Simulation summary

## β-NaS (P63/mmc), uniaxial strain ε = -0.5% along [0001]
PBE+D3(BJ) results
cell volume per atom: 21 A^3/atom
expt.: unstrained NaS (R-3m): volume 26.23 Å³/atom (diffraction)

## HfPtSe4 (P2/m)
SevenNet-0+D3(BJ) (machine-learned potential) results
cell volume per atom: 22 A^3/atom

## TiSi (Cmmm), input structure: Amm2 (No. 38)
DFT-PBEsol results
cell volume per atom: 14 A^3/atom

## RuIr (Pm-3m)
DFT-PBE results
cell volume per atom: 15 A^3/atom

## LuAlO3 (P63/mmc)
SevenNet-l3i5 (machine-learned potential) results
cell volume per atom: 11 A^3/atom

## anatase TiO2 (I41/amd)
rSCAN results
cell volume per atom: 11 A^3/atom
expt.: volume 11.37 Å³/atom (298 K, diffraction)

## Sb (Pm-3m)
DFT-PBE results
cell volume per atom: 31 A^3/atom
expt.: volume 31.55 Å³/atom (diffraction)

## Se (P3121), +1.5% (0001) biaxial strain
PBE+D3(BJ) results
cell volume per atom: 25 A^3/atom
expt.: unstrained Se (P3121): volume 27.26 Å³/atom (diffraction)

## zinc-blende GaAs, uniaxial strain ε = +3% along [110]
GFN1-xTB (tight binding) results
cell volume per atom: 24 A^3/atom
expt.: unstrained GaAs (F-43m): volume 22.59 Å³/atom (diffraction)

## Hf4ZrCN4 (Imm2), -0.8% biaxial strain in the (001) plane
DFT-r2SCAN results
cell volume per atom: 12 A^3/atom

## Ga2AlBSb4 (R3m)
PET-OMat-S (machine-learned potential) results
cell volume per atom: 27 A^3/atom

## B2NAs (P-6m2)
vdW-DF2 results
cell volume per atom: 15 A^3/atom

## ordered InAl0.5Ga0.5O3 (R3), +1.6% (0001) biaxial strain
DFT-PBEsol results
cell volume per atom: 11 A^3/atom

## K2MgZrO4 (F-43m)
MACE-MPA-0 (machine-learned potential) results
cell volume per atom: 23 A^3/atom

## C7Si5 (P3m1)
DFT-PBEsol results
cell volume per atom: 9 A^3/atom

## ordered Hf2ZrSi0.5Ge0.5O8 (P-4m2)
MACE-MPA-0+D3(BJ) (machine-learned potential) results
cell volume per atom: 12 A^3/atom

## TlAlAs2 (P4/mmm), at p = 4.5 GPa
PET-MAD-S 1.6 (machine-learned potential) results
cell volume per atom: 21 A^3/atom

## ordered Sn0.25Ge0.75O2 (Immm)
SevenNet-l3i5 (machine-learned potential) results
cell volume per atom: 10 A^3/atom

## BaNbO3 (P63/mmc)
SevenNet-l3i5 (machine-learned potential) results
cell volume per atom: 15 A^3/atom
expt.: BaNbO3 (Pm-3m): volume 13.18 Å³/atom (diffraction)

## BiSbTe3 (Cc), at p = 1 GPa
DFT-PBE results
cell volume per atom: 34 A^3/atom

## ordered W0.5Mo0.5Se2 (P-6m2), uniaxial strain ε = -0.75% along [0001]
PBE+D3(BJ) results
cell volume per atom: 20 A^3/atom

## PbSnO2Se (P4/mmm)
SevenNet-l3i5 (machine-learned potential) results
cell volume per atom: 19 A^3/atom

## Mo2Al (Fm-3m)
DFT (LDA) results
cell volume per atom: 17 A^3/atom

## PbGeSi (P3m1)
RPBE results
cell volume per atom: 30 A^3/atom

## ScNbC2 (P4/mmm)
MACE-MPA-0 (machine-learned potential) results
cell volume per atom: 12 A^3/atom

## CoCuSi2 (Pmn21), -2.25% (100) biaxial strain
MACE-MPA-0 (machine-learned potential) results
cell volume per atom: 12 A^3/atom

## ordered SnGe1.5Si0.5N4 (C2), +3.6% (001) biaxial strain
MACE-MPA-0+D3(BJ) (machine-learned potential) results
cell volume per atom: 13 A^3/atom

## ordered ZnS0.4Se0.2Te0.4 (C2221)
DFT (LDA) results
cell volume per atom: 23 A^3/atom

## Al2B2N3Sb (Amm2)
DFT-PBE results
cell volume per atom: 15 A^3/atom

## AuSn2Sb2 (Aea2)
DFT-PBEsol results
cell volume per atom: 25 A^3/atom

## ordered Ga0.75Al0.25As (R3m), uniaxial strain ε = +4.5% along [1-100]
DFT-PBEsol results
cell volume per atom: 23 A^3/atom

## BaSrCoNiO5 (Pmmm), at p = 8 GPa
PET-OMat-S (machine-learned potential) results
cell volume per atom: 13 A^3/atom